Calculated properties

MACE-MPA-0 (machine-learned potential) predicts that Cu₄Hg₂SnGeSe₈ (space group Amm2) has a volume of 24.8 Å³ per atom.
DFT (r2SCAN) predicts that AuRh7 (space group Fm-3m) (-2.4% uniaxial strain along [110]) has a volume of 14.0 Å³ per atom.
Experiment gives Mn3Sn (P63/mmc) a volume of 15.77 Å³/atom (diffraction). TM gives Mn₃Sn (space group Pm3̄m) (remark: not the ground state) a volume of 13.8 Å³ per atom.
DFT (PBEsol) predicts that InAl₂B₂Sb₄As (space group Imm2) has a volume of 24.0 Å³ per atom.
MACE-MPA-0+D3(BJ) (machine-learned potential) gives BeCd₃SeTe₃ (space group Amm2) a volume of 29.8 Å³ per atom.
MACE-MPA-0 (machine-learned potential) gives Nb₅Ir₄Pd (space group P4/mmm) (uniaxial strain ∥ [001]: -1%) a volume of 16.2 Å³ per atom.
HISS+SOC predicts that Pt2AuTe6 (space group P-31m) has a volume of 25.5 Å³ per atom.
SevenNet-l3i5 (machine-learned potential) gives MnPtNi2 (space group P4/mmm) a volume of 12.7 Å³ per atom.